compound & symmetry & case & functional & result & experiment \\
\hline
Ta2Co21B6 & Fm-3m & - & PBEsol+DMFT at 600 K with a fixed double counting & smaller of the magnetic-ion shares of the valence and conduction band edge states in DMFT, taken as 0 when no gap exists or a wide band sets it 0.00 %; DMFT lasting moment m averaged over the Co sites 0.42 μB & - \\
orthorhombic Mn$_2$RuAl$_3$ & No. 51 & (100)-oriented surface & r²SCAN & workfunction 4.70 eV & - \\
cubic NbRuBe$_4$ & No. 216 & - & r²SCAN & net magnetization 0.00 Bohr magnetons per atom & - \\
orthorhombic Cs$_2$Li$_3$GaO$_4$ & No. 72 & - & r²SCAN & net magnetization 0.00 Bohr magnetons per atom & - \\
rhombohedral PbMgO$_3$ & No. 148 & - & HSE06 & calculated smallest direct gap 2.62 eV & - \\
LiAsO3 & R3c & - & AFQMC on the volume (with the RPA's size correction and r2SCAN's curve) & volume from auxiliary-field quantum Monte Carlo 8.38 Å³/atom; bulk modulus from auxiliary-field quantum Monte Carlo 192.9 GPa & LiAsO3 (R-3): volume 9.48 Å³/atom (diffraction) \\
orthorhombic CaFeAl$_4$ & No. 51 & - & r²SCAN & bulk modulus B$_0$ 73 GPa & - \\
cubic Ni$_2$TiO$_4$ & No. 227 & (100)-oriented surface & r2SCAN+U & surface energy 1.55 J m-2 & - \\
Ni2PdP & Cmcm & (010) surface, no spin & r²SCAN & workfunction 4.64 eV & - \\
monoclinic CsLiZnO$_2$ & No. 15 & - & r²SCAN & net magnetization 0.00 Bohr magnetons per atom & - \\
cubic SiAs$_4$Te$_8$ & No. 216 & - & AMSET (on r2SCAN's bands) & electron mobility (μ$_e$) of the cell's absorber 412.4 cm²/Vs; μ$_p$ in the cell 107.5 cm²/Vs & - \\
Y2MnS4 & Cmc21 & - & HSE06 & net magnetization 0.00 Bohr magnetons per atom & - \\
tetragonal Sr$_2$Nb$_5$O$_9$ & No. 123 & - & GGA-PBEsol & bulk modulus B$_0$ 198 GPa & - \\
Mg4VO5 & C2/m & - & r2SCAN+U & volume per atom 9.5 Å³/atom & - \\
triclinic K$_4$Ni$_3$O$_6$ & No. 1 & - & r2SCAN+U & E$_{form}$ -1.31 eV/atom & - \\
hexagonal DyZnGa & No. 194 & (10$\bar{1}$2)-oriented surface & r²SCAN & workfunction 3.53 eV & - \\